DFT results

formula, symmetry, system, functional, remark, result, expt.
Mn2BaPAs, No. 107, -, PBEsol, -, lattice constant a 3.789 Å; lattice constant c 12.92 Å; density 6.324 g/cm³; mean distance to the nearest neighbour 2.476 Å, -
AlBiF6, No. 148, 16 GPa, HSE06, -, lattice constant a 4.755 Å; lattice constant c 13.52 Å; density 6.583 g/cm³; mean distance to the nearest neighbour 1.824 Å; shortest distance from Bi to its first shell of neighbours 2.237 Å; longest distance from Bi to its first shell of neighbours 2.237 Å, -
MoTiW2Te8, No. 156, -, r2SCAN+rVV10, -, lattice constant a 3.586 Å; lattice constant c 28.23 Å; density 8.091 g/cm³; mean distance to the nearest neighbour 2.735 Å, -
CdS, No. 136, -, r2SCAN, -, lattice constant a 7.129 Å; lattice constant c 4.197 Å; density 4.500 g/cm³; mean distance to the nearest neighbour 2.516 Å, "CdS (hexagonal, P63mc): density 4.82 g/cm³ (298 K)"
Al3WHf2, No. 166, uniaxial strain ∥ [0001]: -1.5%, r2SCAN, -, lattice constant a 5.279 Å; lattice constant c 12.90 Å; density 9.946 g/cm³; mean distance to the nearest neighbour 2.773 Å; shortest distance from W to its first shell of neighbours 2.636 Å; longest distance from W to its first shell of neighbours 2.636 Å, -
Ra3Sr3S2O4, P-1, -, r2SCAN, -, lattice constant a 6.931 Å; lattice constant b 7.049 Å; lattice constant c 7.156 Å; density 6.048 g/cm³; mean distance to the nearest neighbour 2.637 Å, -
Pt2InF8, C2/m, +3% biaxial strain in the (010) plane, r2SCAN, -, lattice constant a 8.696 Å; lattice constant b 6.896 Å; lattice constant c 5.961 Å; density 6.198 g/cm³; mean distance to the nearest neighbour 1.983 Å; shortest distance from Pt to its first shell of neighbours 1.929 Å, -
WBaO3, No. 221, -, r2SCAN, -, lattice constant a 4.042 Å; density 9.284 g/cm³; mean distance to the nearest neighbour 2.188 Å; mean distance from Ba to its 12 nearest neighbours 2.858 Å, -
MgSO4, I-4, -0.5% uniaxial strain along [001], HSE06, -, lattice constant a 5.264 Å; lattice constant c 7.616 Å; density 1.894 g/cm³; mean distance to the nearest neighbour 1.536 Å; shortest distance from O to its first shell of neighbours 1.458 Å; longest distance from O to its first shell of neighbours 1.458 Å, unstrained MgSO4 (orthorhombic): density 2.93 g/cm³
Bi2OS2, No. 12, -, r2SCAN+D3(BJ), -, lattice constant a 10.98 Å; lattice constant b 4.107 Å; lattice constant c 10.56 Å; density 7.102 g/cm³; mean distance to the nearest neighbour 2.402 Å; β of the conventional cell 102.1 °, -
NbAsS, No. 71, uniaxial strain ∥ [001]: -1.5%, PBEsol, -, lattice constant a 3.493 Å; lattice constant b 4.980 Å; lattice constant c 11.69 Å; density 6.532 g/cm³; mean distance to the nearest neighbour 2.509 Å; shortest distance from S to its first shell of neighbours 2.540 Å, -
ZnBeTe2, No. 115, uniaxial strain ∥ [001]: +0.75%, r2SCAN, -, lattice constant a 4.142 Å; lattice constant c 5.971 Å; density 5.343 g/cm³; mean distance to the nearest neighbour 2.520 Å; shortest distance from Te to its first shell of neighbours 2.484 Å; longest distance from Te to its first shell of neighbours 2.625 Å, -
Cd2AsI, No. 122, 3 GPa, HSE06, -, lattice constant a 6.305 Å; lattice constant c 12.77 Å; density 5.582 g/cm³; mean distance to the nearest neighbour 2.644 Å; shortest distance from I to its first shell of neighbours 3.003 Å; longest distance from I to its first shell of neighbours 3.003 Å, -
Cu2NaKSe2, No. 164, under biaxial strain of -2% in the (0001) plane, HSE06, -, lattice constant a 4.086 Å; lattice constant c 9.043 Å; density 4.408 g/cm³; mean distance to the nearest neighbour 2.657 Å; shortest distance from Na to its first shell of neighbours 3.105 Å; longest distance from Na to its first shell of neighbours 3.143 Å, -
Mg2CuAlSe4, I-42m, -, HSE06, -, lattice constant a 5.798 Å; lattice constant c 11.49 Å; density 3.913 g/cm³; mean distance to the nearest neighbour 2.454 Å; shortest distance from Se to its first shell of neighbours 2.403 Å; longest distance from Se to its first shell of neighbours 2.563 Å, -
Ge3C, R3m, -0.75% uniaxial strain along [11-20], r2SCAN, -, lattice constant a 3.628 Å; lattice constant c 18.14 Å; density 5.567 g/cm³; mean distance to the nearest neighbour 2.119 Å; shortest distance from C to its first shell of neighbours 1.993 Å; longest distance from C to its first shell of neighbours 2.183 Å, -
H, No. 205, 2 GPa, HSE06+D3, doubtful: two programs disagree under rVV10, lattice constant a 3.903 Å; change in volume -29.96 %, -
Bi2AuGa, No. 160, 1.5 GPa, r2SCAN, -, lattice constant a 4.347 Å; lattice constant c 22.81 Å; density 9.138 g/cm³; mean distance to the nearest neighbour 2.718 Å; shortest distance from Au to its first shell of neighbours 2.757 Å; longest distance from Au to its first shell of neighbours 2.758 Å, -
Ce2N2Se, No. 164, -, HSE06, -, lattice constant a 3.900 Å; lattice constant c 6.916 Å; density 7.058 g/cm³; mean distance to the nearest neighbour 2.405 Å; shortest distance from N to its first shell of neighbours 2.242 Å; longest distance from N to its first shell of neighbours 2.315 Å, "c = 7.048 Å (single crystal, single-crystal X-ray diffraction)"
Ga2AgZr, No. 123, 6 GPa, r2SCAN, -, lattice constant a 4.143 Å; lattice constant c 3.891 Å; density 8.418 g/cm³; mean distance to the nearest neighbour 2.842 Å; shortest distance from Ag to its first shell of neighbours 2.842 Å; longest distance from Ag to its first shell of neighbours 2.929 Å, -
Zr2Se, No. 194, under biaxial strain of +1% in the (11-20) plane, r2SCAN, -, lattice constant a 3.529 Å; lattice constant c 12.46 Å; density 6.525 g/cm³; mean distance to the nearest neighbour 2.787 Å; shortest distance from Zr to its first shell of neighbours 2.787 Å; longest distance from Zr to its first shell of neighbours 2.795 Å, -
Mg6SO3Se2, P1, at 6 GPa, r2SCAN, -, lattice constant a 5.308 Å; lattice constant b 5.379 Å; lattice constant c 6.830 Å; density 3.588 g/cm³; mean distance to the nearest neighbour 2.102 Å; shortest distance from S to its first shell of neighbours 2.348 Å, -
AlGaMgSe3Te, No. 1, -, HSE06, -, lattice constant a 5.853 Å; lattice constant b 5.968 Å; lattice constant c 6.801 Å; density 4.197 g/cm³; mean distance to the nearest neighbour 2.464 Å; mean distance from Se to its 3 nearest neighbours 2.479 Å, -
NiCuYGe2, No. 119, -, r2SCAN, -, lattice constant a 4.042 Å; lattice constant c 9.954 Å; density 7.279 g/cm³; mean distance to the nearest neighbour 2.522 Å, -